According to vdW-DF-cx, Nb1 O4 V1 (F222, orthorhombic) has a magnetization M of 0.31 μ_B/atom.
According to HSE06@PBE, the (110) face of Al1 O4 Ta1 (I4$_{1}$md, tetragonal) (t$_{film}$ = 6.9 Å) has a VBM depth below vacuum of 9.23 eV.
At the PBE0@PBE level, the (010) face of orthorhombic LiGaS$_{2}$ (t$_{film}$ = 11.8 Å) shows a calculated bandgap of 4.80 eV. Experimentally, bulk LiGaS2 (Pna21) has a band gap of 3.93 eV (300 K, optical absorption).
According to LAK, MgZnCl4 (Pc) (remark: doubtful) has an orientationally averaged effective hole mass (harmonic average) of 1.666 m0.